formula, space group, system, expt., method, result
Hf₃Ni₂Si₃, "Cmcm, orthorhombic", under biaxial strain of +1% in the (001) plane, unstrained Hf3Ni2Si3 (Cmcm): volume 15.35 Å³/atom (diffraction), PET-OMat-S (machine-learned potential), V/N 15.5 Å^3/atom
TaNbMo₄P₆, "Cm, monoclinic", under biaxial strain of -4.5% in the (100) plane, -, PET-OMAD-S (machine-learned potential), energy difference ΔE with respect to the unstrained lattice 67.00 meV/atom; average in-plane stress (σxx + σyy)/2 (tensile > 0) -16.11 GPa